First-principles data

| crystal | symmetry | case | method | result | experiment |
|---|---|---|---|---|---|
| orthorhombic carbon tetrafluoride (CF4) | Cmc21 | 3 GPa | HSE06+D3 | unit cell dimension a 6.918 Å; lattice parameter b 7.342 Å; cell length c 4.344 Å; mass per unit volume 2.649 g/cm^3; average nearest-neighbor distance 1.322 Å; minimum first-shell distance around C 1.320 Å | - |
| LaMn2Ge2N | Cmmm | - | GGA-PBEsol | unit cell dimension a 5.652 Å; lattice parameter b 5.658 Å; cell length c 5.515 Å; mass per unit volume 7.683 g/cm^3; average nearest-neighbor distance 2.294 Å | - |
| rhombohedral Zn3InAlSe6 | R3 | - | HSE | unit cell dimension a 6.972 Å; cell length c 19.66 Å; mass per unit volume 4.886 g/cm^3; average nearest-neighbor distance 2.429 Å; minimum first-shell distance around Zn 2.393 Å; distance from zinc to the furthest atom in its first coordination sphere 2.536 Å | - |
| Ta2Co3NiSi6 | R3m | at 3 GPa | r²SCAN | unit cell dimension a 3.810 Å; cell length c 38.94 Å; mass per unit volume 7.797 g/cm^3; average nearest-neighbor distance 2.302 Å; minimum first-shell distance around Ni 2.330 Å; distance from nickel to the furthest atom in its first coordination sphere 2.341 Å | - |
| CaIrO3-type alumina | - | 6 GPa | HSE | unit cell dimension a 2.633 Å; lattice parameter b 8.771 Å; cell length c 6.859 Å; mass per unit volume 4.276 g/cm^3; average nearest-neighbor distance 1.853 Å; minimum first-shell distance around Al 1.853 Å | Al2O3 (phase not stated) at ambient pressure: density 3.97 g/cm³ (298 K, fibers) |
| triclinic C6H2B2Cl2O4 | P-1 | 2 GPa | HSE06+D3 | unit cell dimension a 4.236 Å; lattice parameter b 6.598 Å; cell length c 7.282 Å; mass per unit volume 2.038 g/cm^3; average nearest-neighbor distance 1.342 Å | C6H2B2Cl2O4 (P-1): a = 4.411, b = 6.761, c = 7.515 Å (100 K, diffraction, on the paper's own axes) |
| monoclinic ZrTi2SnSe8 | P2 | - | r2SCAN+D3(BJ) | unit cell dimension a 6.104 Å; lattice parameter b 7.423 Å; cell length c 6.374 Å; mass per unit volume 5.391 g/cm^3; average nearest-neighbor distance 2.587 Å; cell angle beta (conventional cell) 90.32 degrees | - |
| delta-GaSe | P63mc | -1.2% uniaxial strain along [1-100] | HSE06+D3 | unit cell dimension a 3.729 Å; cell length c 32.80 Å; mass per unit volume 4.965 g/cm^3; average nearest-neighbor distance 2.447 Å; minimum first-shell distance around Se 2.446 Å; distance from selenium to the furthest atom in its first coordination sphere 2.455 Å | unstrained GaSe (phase not stated): density 5.03 g/cm³ (298 K); unstrained GaSe (δ, P63mc): a = 3.755, c = 31.99 Å (single crystal, X-ray diffraction) |